According to HSE06, a nanosheet of Ni2Ga2S4Br3Cl (remark: doubtful: a missing or small moment may come from starting with too little spin, or none) has a magnetic moment per atom of 0.00 μB/atom.
At the PBE+D3(BJ) level, a neutral Se-on-S antisite (site 3 of 7) in Ta2W2S7Se [P3m1] (36-atom cell, from the pure elements) shows a defect formation energy of 0.61 eV.
According to GGA-PBE, a (110)-oriented surface of chalcopyrite CuAlS2 (film thickness 7.5 Å) has a calculated E_g of 1.79 eV. In the lab, bulk CuAlS2 (I-42d) shows a band gap of 3.5 eV (optical absorption and thermoreflectance).
According to GGA-PBE, the neutral oxygen self-interstitial (O(i)) in B1 CdO (32-atom host supercell, Cd-rich regime) (remark: doubtful) has a defect formation energy of 3.54 eV.